[PBE] sodium lanthanum sulfide (NaLaS2) in I4_1/amd, #141, (1 1 0) facet, d_slab = 8.1 Å: calculated minimum vertical band gap = 2.439 eV
[r2SCAN] AlGaP2 (11-20) in P3m1, #156, d_slab = 7.7 Å: EA = 3.73 eV
[revPBE] W3S5Te in Cm, #8: electron effective mass m* = 0.51 m_e
[PBE] ZnMgSi2N4 in P2_1, #4, S substituting for N (site 2 of 4), sublattice concentration 1/16: calculated max. energy gap near EF = 2.912 eV, calculated E_gap (HOMO-LUMO) = 0.000 eV
[SevenNet-l3i5 (machine-learned potential)] tiemannite (mercury selenide), (1 1 0) facet, d_slab = 6.6 Å: surface energy = 0.15 J m⁻²
[PBEsol] CdHgScNa in P4mm, #99, neutral Na on the Cd site, 32-atom simulation cell: average outward breathing displacement of the defect's nearest neighbours = 0.054 Å, largest displacement of a host atom = 0.149 Å
[PBE] B4N2PAs in P3m1, (11-20) surface, 5.9 Å film (remark: doubtful: the cells may differ in a second way, such as a distortion that only some of them made, so their differences needn't come from the stated change): surface energy = -1.58 J m⁻²
[LAK] Ge3Si3N8 in P-6, #174, neutral Si on the Ge site, 28-atom simulation cell: calculated max. energy gap near EF = 4.002 eV, calculated E_gap (HOMO-LUMO) = 4.002 eV
[r2SCAN] fluorite-type titanium hydride, neutral vacancy on the Ti sublattice, 48-atom simulation cell: average outward breathing displacement of the defect's nearest neighbours = 0.003 Å, largest displacement of a host atom = 0.033 Å
[r2SCAN] Cu3SbSe4 in Fmm2, #42: a = 8.005 Å, length of lattice vector b = 8.011 Å, cell parameter along the c axis = 11.30 Å, D_calc = 5.758 g/cm³, mean nearest-neighbour distance = 2.426 Å, average distance from Sb to its 4 nearest neighbors = 2.610 Å [lab value: Cu3SbSe4 (I-42m): density 5.77 g/cm³]
[PBE] Cd2Mg2Se3Te (11-20) in P3m1, #156, d_slab = 4.4 Å: surface energy = 0.24 J m⁻²
[PBE+D3(BJ)] tetragonal bismuth oxide iodide, Sn substituting for Bi, sublattice concentration 1/8: cell spin magnetic moment = 0.921 μB, maximum site-projected spin moment = 0.265 μB
[PW91] TiNbGe4 in F222, (110) surface, 8.6 Å film: work function = 4.11 eV
[PBEsol] β-germanium nitride (0001) in P6_3/m, #176, d_slab = 7.8 Å: VBM depth below vacuum = 5.97 eV
[r2SCAN] ScSbSeTe2, Sn substituting for Sb in a sheet, sublattice concentration 1/7 (remark: doubtful): substitution energy E_sub = -0.31 eV
[MACE-MPA-0 (machine-learned potential)] AgInTeSe in Pmm2: modulus of rigidity (Hill average) = 11.65 GPa, Hill-averaged Young's modulus = 31.71 GPa, excess enthalpy over a mechanical mixture of P-4m2 AgInTe2 and P-4m2 AgInSe2 = 5.034 meV/atom, Poisson's ratio (Voigt–Reuss–Hill average) = 0.361, polycrystalline longitudinal elastic wave velocity vl = 3.100 km/s, transverse sound velocity vt of the polycrystalline aggregate = 1.447 km/s
[LDA] PdNi in C2/m, (100) surface, 8.5 Å film: calculated Eg = 0.00 eV
[PBE] YLa3O6 in P3m1, #156, neutral native O interstitial, 30-atom simulation cell: largest displacement of a host atom = 0.703 Å
[r2SCAN] MgZn2O3 in Imm2, (010) surface, 14.5 Å film: VBM depth below vacuum = 6.30 eV
[PBEsol] KO4Br in I4_1/a, #88, Ba substituting for K, sublattice concentration 1/4 (remark: doubtful): substitution energy E_sub = -2.22 eV
[MACE-MPA-0 (machine-learned potential)] thallium (Tl) in Im-3m, #229: average volume per atom = 31.7 Å³/atom [lab value: volume 29.25 Å³/atom (diffraction)]
[PBEsol] TiLaSi2 in Pmn2_1, #31: electronic DOS in a window of about ±0.2 eV centered on the Fermi energy = 0.680 states/eV per atom
[RPBE] GaInTe5 (1 0 0) in I-4, #82, d_slab = 4.0 Å: VBM depth below vacuum = 4.80 eV
[rSCAN] Cs2ReCl6 in Fm-3m, Se substituting for Cl, 1 in 24: cell spin magnetic moment = 11 μB, maximum site-projected spin moment = 2.433 μB